Simulation summary

Sr3Nb4O12 (Im-3), (100) surface; r2SCAN; molecular H2 adsorption energy (DFT, r2SCAN): -0.21 eV
Hf12O23 (#5); r2SCAN; calculated density: 10.50 g/cm^3; energy above the lowest-energy combination of other phases: 71 meV/atom; cohesive energy E_c: 7.73 eV per atom
NiMoO4 (R-3); r2SCAN+U+rVV10; maximum on-site magnetic moment: 1.68 Bohr magnetons; net magnetization: 0.00 T; energy by which FM order is favored over the best competing order: -26.3 meV per magnetic atom [experimental value: NiMoO4 (C2/m): ordered moment 1.45 μB (for Ni, 1.5 K, neutron powder diffraction)]
Sc7Ta8N16 (#166); r2SCAN; surface energy of the most stable facet and termination: 0.89 J m⁻²; work function of the most stable termination of the lowest-energy surface: 6.22 eV
BiPdO2 (P21/m); r2SCAN; modulus of elasticity in shear: 27 GPa; Young's modulus: 71 GPa
Sr2MgCdSb2Te (#160); r2SCAN+rVV10; calculated minimum direct energy gap: 1.22 eV
Mn4ScN5 (P3m1); r2SCAN; atomic volume: 11 Å3/atom
Ca2Sc2O5 (#63); r2SCAN; stabilisation energy of the self-trapped hole relative to the delocalised hole: 0.65 eV; hole polaron level above the VBM: 1.81 eV
GdBi31O16Se32 (#99); r2SCAN+rVV10 (remark: the magnetic order is undecided); magnetic moment: 0.1 μ_B/atom
PdAlO4 (#65); r2SCAN; calculated density: 5.56 g/cm^3; energy above the lowest-energy combination of other phases: 122 meV/atom; cohesive energy E_c: 4.66 eV per atom; N(E_F): 0.34 per eV per atom
pyrite-type cobalt phosphosulfide; r2SCAN+rVV10; modulus of elasticity in shear: 142 GPa; Young's modulus: 331 GPa
LiCrTe2 (P-3m1), (0001) surface; r2SCAN; surface energy: 0.3 J m⁻²
Sc3PdAl2 (Fd-3m); r2SCAN; atomic volume: 19 Å3/atom
La7Se10 (#9); r2SCAN; magnetic moment: 0.0 μ_B/atom
BaAl2Ge2 (#62); r2SCAN; calculated density: 4.64 g/cm^3; energy above the lowest-energy combination of other phases: -116 meV/atom; cohesive energy E_c: 3.89 eV per atom; N(E_F): 0.05 per eV per atom
Mg2ZnO3 (Fddd); r2SCAN+rVV10; magnetic moment: 0.0 μ_B/atom